Computed values

formula & symmetry & case & functional & remark & result & experimental value \\
\hline
ScRhAu$_{2}$ & P4/mmm & Hf$_\text{Sc}$ center, 1 in 8 & r2SCAN+SOC & doubtful: it includes the strain energy of another functional's geometry & substitution energy E$_{sub}$ 0.7 eV & - \\
Mg3La4Zn & P4/mmm & neutral La vacancy (8-fold site), 32-atom cell & r²SCAN & - & near-Fermi-level density of states (DOS, window half-width ≈ 0.4 eV) 1.027 states/eV per atom & - \\
β-cristobalite SiO2 & I-42d & - & GGA-PBEsol & doubtful: two programs disagree under PBEsol & Poisson's ratio (Hill) 0.043 & SiO2 (P3221): Poisson's ratio 0.084 (single crystal, Hill average of measured single-crystal constants) \\
TiRh$_{2}$Si(100) surface & I4/mmm & 7.8 Å film & GGA-PBEsol & - & near-Fermi-level density of states (DOS, window half-width ≈ 0.2 eV) 0.670 states/eV per atom & - \\
Ca2AsI & R-3m & (11-20) surface, 6.5 Å film & AM05 & - & valence band maximum below the vacuum level 3.3 eV & - \\
ordered Ge$_{0.6875}$Si$_{0.3125}$ & P1 & As$_\text{Ge}$ center (site 1 of 11), 1 in 44 & PET-OMat-S (machine-learned potential) & - & substitution energy E$_{sub}$ 0.2 eV & - \\
Co$_{2}$Pd(10$\bar{1}$0) surface & P$\bar{6}$2m & 7.8 Å film & CHGNet 0.3.0 (machine-learned potential) & - & surface energy σ 1.2 J/m2 & - \\
NbWMo$_{4}$(010) surface & Cmm2 & 4.5 Å film & r2SCAN+SOC & doubtful: it includes the strain energy of another functional's geometry & surface energy σ 2.9 J/m2 & - \\
CsY2Br7 & Cmmm & - & PET-OMat-S (machine-learned potential) & - & formation energy from the elements -2.0 eV/atom & - \\
La$_{2}$ZnGa$_{2}$ & C2/m & - & r²SCAN & - & a-axis lattice constant 10.89 Å; b-axis lattice constant 4.643 Å; c 11.14 Å & - \\
Ta4Ga2N & Pbam & (010) surface, 14.7 Å film & rev-vdW-DF2 & - & near-Fermi-level density of states (DOS, window half-width ≈ 0.2 eV) 0.529 states/eV per atom & - \\
ordered Hf$_{0.5}$Ti$_{0.5}$SSe & C2/m & V$_\text{S}$ (q = 0) center, 36-atom cell, from the pure elements & r2SCAN-L & doubtful: it includes the strain energy of another functional's geometry & ΔE$_{f}$ 3.0 eV & - \\